Compound; Symmetry; System; Functional; Remark; Result; measured
molybdenum; -; +3% strain applied along the [001] axis; DFT (r2SCAN); -; phonon-limited resistivity at 300 K 6.0 μΩ cm; unstrained Mo (bcc, Im-3m): resistivity = 5.2 μΩ cm (273 K)
PdZn3; P6_3/mmc, no. 194; -; hybrid DFT (HSE06); -; volume 14.3 Å³/atom; -
Nb3B4; Immm, no. 71; -; DFT (PBEsol); without LO-TO splitting; top optical phonon 756 cm-1; -
NaLiRb2S2; C2; -; DFT (PBEsol); -; mean distance from the Rb site to its first shell of neighbours 3.235 Å; -
ZrSn2Se6; C2/m, no. 12; -; hybrid DFT (HSE06); -; calculated band gap 0.71 eV; -
2H-ScCuO2; P6_3/mmc, no. 194; under 7.5 GPa pressure; DFT (LDA); -; volume 11.7 Å³/atom; ScCuO2 (P63/mmc) at ambient pressure: volume = 12.79 Å³/atom (250 K, diffraction)
VMo3; Fm-3m, no. 225; constrained to the NbMo3 lattice; DFT (PBEsol); -; "electron-phonon coupling constant λ 0.289; electrons' mean free path at 300 K 13.44 nm"; -
AlGaNP; P1, no. 1; -; HSE06+D3(BJ); -; energy of mixing from Al2NP and Ga2NP in the R3m structure -18.91 meV/atom; -